At the vdW-DF-C09 level, tetragonal ZrAl (space group P4/mmm, #123) shows a volume of 19.0 Å³/atom.

According to DFT-PBE, rhombohedral GaP (space group R$\bar{3}$m, #166) ((11$\bar{2}$0) biaxial strain, ε = +1%) has a computed smallest direct gap of 1.082 eV. In experiments on unstrained GaP (zincblende, F-43m), the smallest direct gap is 2.78 eV (300 K, at zone centre).

According to DFT-PBEsol, monoclinic BaPb$_7$Zn$_4$S$_{12}$ (space group Pm, #6) has a formation energy of -0.77 eV/atom.

According to DFT-PBEsol, Mg2Zn4S3Se3 (space group P3m1) has a formation energy of -0.89 eV/atom.

At the PW91 level, orthorhombic FeCoPdNi (space group Pmmm, #47) shows a magnetic moment of 1.41 μB/atom. In the lab, FeCoPdNi (alloy, Fm-3m) shows a saturation moment per atom of 1.453 μB (50 K, isothermal magnetization).

At the DFT-PBE level, chalcopyrite CdSiAs$_2$ shows a density of 4.863 g/cm³, a mean distance to the nearest neighbour of 2.465 Å, a lattice constant a of 5.978 Å, a lattice constant c of 11.10 Å and a mean distance from the Cd site to its 4 nearest neighbours of 2.675 Å. Experimentally, it has a density of 5.12 g/cm³ (chalcopyrite, from lattice constants) and a = 5.883 Å (chalcopyrite, 298 K).

According to DFT-PBEsol, rhombohedral NdMo$_6$Te$_8$ (space group R$\bar{3}$, #148) has a volume of 24.0 Å³/atom.

According to DFT-PBE, trigonal TiO$_2$ (space group P3$_2$21, #154) ((0001) biaxial strain, ε = +0.8%) has a strain normal to the (0001) plane of -1.053 %.